[r2SCAN meta-GGA] Ag6SnBi (Pmm2): volume per atom = 19.7 Å³/atom
[r2SCAN meta-GGA] SrY3Ru (P63/mmc): volume per atom = 32.8 Å³/atom
[r2SCAN meta-GGA] orthorhombic La2Rh5B4 (No. 69): volume per atom = 14.3 Å³/atom [observed: volume 14.17 Å³/atom (diffraction)]
[r2SCAN meta-GGA] orthorhombic ScHf2N2 (No. 71): volume per atom = 14.0 Å³/atom
[r2SCAN+rVV10] hexagonal Gd6FeBi2 (No. 189): volume per atom = 28.6 Å³/atom [observed: volume 28.40 Å³/atom (190 K, diffraction)]
[r2SCAN meta-GGA] Pt2Cm2O7 (Fd-3m): volume per atom = 12.7 Å³/atom
[r2SCAN meta-GGA] triclinic BaAu6Al4 (No. 1): volume per atom = 20.5 Å³/atom
[r2SCAN meta-GGA] monoclinic Zr2ON2 (No. 5): volume per atom = 12.9 Å³/atom
[r2SCAN meta-GGA] Rb3Pa3UN8 (R-3m): volume per atom = 19.9 Å³/atom
[r2SCAN+rVV10] orthorhombic TlCe2S6 (No. 71): volume per atom = 25.1 Å³/atom
[r2SCAN meta-GGA] monoclinic Zr2TiNi4As4 (No. 6): volume per atom = 15.5 Å³/atom
[r2SCAN meta-GGA] Cs2RuF8 (C2/m): volume per atom = 22.0 Å³/atom
[r2SCAN meta-GGA] Dy2Fe14Al3 (R-3m): volume per atom = 14.1 Å³/atom
[r2SCAN meta-GGA] Zn2MnS3 (Cc): volume per atom = 20.2 Å³/atom
[r2SCAN meta-GGA] HfZr2Pd4As4 (Pm): volume per atom = 18.1 Å³/atom
[r2SCAN+U] Fe3B7O13Cl (R3c): volume per atom = 9.4 Å³/atom [observed: volume 9.41 Å³/atom (diffraction)]